rSCAN run on Pb3HgSe2Te2 (space group R3m) finished: calculated bandgap = 0.70 eV
WC run on NbPt6Ga (space group P4/mmm) finished: calculated bandgap = 0.00 eV
HSE03+SOC run on cubic perovskite BaNbO3 (space group Pm-3m) finished: calculated bandgap = 0.00 eV
hybrid DFT (HSE06) run on Zn5STe4 (space group R3m), +1.12% shear strain between [11-20] and [0001] finished: calculated bandgap = 1.47 eV
hybrid DFT (HSE06) run on Ge2S3Se (space group Pm) finished: calculated bandgap = 0.85 eV
HISS run on copper metasilicate (space group Pmma) (remark: not the ground state) finished: calculated bandgap = 4.87 eV; vs observed: CuSiO3 (dehydrated dioptase, R-3): band gap 3.52 eV (powder, 300 K, UV-VIS reflectance)
DD-r2SCANH run on wurtzite gallium nitride (space group P63mc) finished: calculated bandgap = 3.54 eV; vs observed: band gap 3.4 eV (bulk)
SCAN+rVV10 run on Be5STe4 (space group Imm2) finished: calculated bandgap = 1.85 eV